## SrMnPt (Imma)
PBEsol results
remark: not the ground state
formation energy: -0.2 eV/atom

## Al₄P₂AsSb (Cm)
GFN1-xTB (tight binding) results
bulk modulus: 70 GPa

## Rb2Sn2O5 (P4/mmm)
PBE results
density of states within about 0.2 eV of the Fermi level: 0.111 states/eV per atom
shear modulus (Hill average): 35.20 GPa
Young's modulus (Hill average): 90.79 GPa
elastic constant C11: 134.3 GPa
elastic constant C12: 103.5 GPa
elastic constant C13: 30.10 GPa

## half-Heusler LuPtBi
PBE results
lattice constant a: 6.680 Å
density: 12.90 g/cm³
mean distance to the nearest neighbour: 2.893 Å
experiment: a = 6.586 Å (295 K, powder X-ray diffraction refinement)

## SnZnTe₂, freestanding sheet, +3% biaxial strain in its plane
PET-MAD-S 1.6 (machine-learned potential) results
lowest optical phonon at the zone centre (negative if imaginary): 25.83 cm⁻¹

## Li₂TiWO₆ (Pmm2)
CHGNet 0.3.0 (machine-learned potential) results
volume: 12 Å³/atom

## SnPtS₄ (P2/m), +2% biaxial strain in the (100) plane
LDA results
remark: doubtful: it includes the strain energy of another functional's geometry
energy relative to the unstrained cell: 13.45 meV/atom

## Be₂YN₂Cl (P-6m2), -0.8% biaxial strain in the (0001) plane
GLLB-SC results
theoretical smallest direct gap: 3.065 eV

## willemite-II Si3N4 (I-43d), +1.5% uniaxial strain along [001]
GFN1-xTB (tight binding) results
volume: 10 Å³/atom
experiment: unstrained Si3N4 (P63/m): volume 10.40 Å³/atom (295 K, diffraction)

## La₄Mn₃FeSi₄ (Pmm2)
PBEsol results
formation energy: -0.5 eV/atom

## Ti₆AlSiC₄ (P-6m2), +3% biaxial strain in the (0001) plane, other dimensions held
PBEsol results
density of states within about 0.4 eV of the Fermi level: 0.316 states/eV per atom
energy relative to the unstrained cell: 28.99 meV/atom
mean in-plane stress, positive in tension: 12.32 GPa

## Co3NiSi4 (R3)
PET-OMAD-S (machine-learned potential) results
volume: 11 Å³/atom

## ordered CsCl₀.₅I₀.₅ (R-3m)
LDA results
density: 3.989 g/cm³
mean distance to the nearest neighbour: 3.478 Å
lattice constant a: 4.990 Å
lattice constant c: 24.79 Å
mean distance from the Cs site to its 6 nearest neighbours: 3.551 Å

## ordered Ge₀.₁₂₅Si₀.₈₇₅ (Amm2), +1% biaxial strain in the (100) plane, other dimensions held
PBEsol results
mean distance to the nearest neighbour: 2.376 Å
shortest distance from Si to its first shell of neighbours: 2.369 Å
longest distance from Si to its first shell of neighbours: 2.416 Å

## Ga5Sb4Bi (Cm)
LDA results
volume: 28 Å³/atom

## CrNbS₂O₁₀ (P4)
SevenNet-0 (machine-learned potential) results
volume: 12 Å³/atom

## ZrSe₂ (P4₂/nmc)
PBE+D3(BJ) results
theoretical band gap: 0.4 eV
experiment: ZrSe2 (phase not stated): band gap 1.2 eV (single crystal, 298 K, indirect, E perpendicular to c, optical transmission)

## FePtNi (P3m1), -1% biaxial strain in the (0001) plane
MACE-MPA-0 (machine-learned potential) results
energy relative to the unstrained cell: 3.164 meV/atom
mean in-plane stress, positive in tension: -3.937 GPa

## Na₂SnAs₂ (Ibam)
HSE06@PBE results
theoretical band gap: 1.3 eV

## Al₂GeSiO₇ (Cm)
r2SCAN results
theoretical smallest direct gap: 4.552 eV

## ZrWO₅ (Pm)
PBEsol results
theoretical smallest direct gap: 1.099 eV

## PbBr2 (P42/mnm), +1% biaxial strain in the (001) plane
PBE results
mean electronic relative permittivity: 5.045
long-wavelength refractive index (mean over directions): 2.246
experiment: unstrained PbBr2 (Pnma): refractive index 2.53 (white light)

## NaNiF₃ (Pnma)
PBE+U results
volume: 12 Å³/atom
experiment: volume 11.42 Å³/atom (293 K, diffraction)

## YAlN2 (P3m1)
optB88-vdW results
remark: without LO-TO splitting
highest zone-center phonon: 737 cm-1

## Fe₃Co₂Mn (P-3m1)
WC results
magnetic moment: 2.1 μB/atom

## Mg₄SSeTe₂ (P3m1)
PET-OMat-S (machine-learned potential) results
formation energy: -1.1 eV/atom

## Sn₃S₅Se (P3m1)
HSE06@PBE results
theoretical band gap: 1.4 eV

## Pb2CuTeO6 (Fm-3m)
PBEsol results
remark: doubtful: a missing or small moment may come from starting with too little spin, or none
density of states within about 0.2 eV of the Fermi level: 0.303 states/eV per atom

## MgCd₂Se₃ (Imm2)
PBEsol results
volume: 27 Å³/atom

## ScPb2NbO6 (P4/mmm)
MACE-MPA-0+D3(BJ) (machine-learned potential) results
formation energy: -2.4 eV/atom

## ordered Hg₀.₅Zn₀.₅S (P3m1), +1.6% biaxial strain in the (0001) plane, other dimensions held
GLLB-SC results
theoretical band gap: 1.1 eV

## Zn₆S₅Se (P-4m2)
Stillinger-Weber (force field) results
elastic constant C44: 27.44 GPa
Poisson's ratio (Hill average): 0.358
longitudinal speed of sound in a polycrystal: 5.145 km/s
transverse speed of sound in a polycrystal: 2.420 km/s
elastic Debye temperature: 297.1 K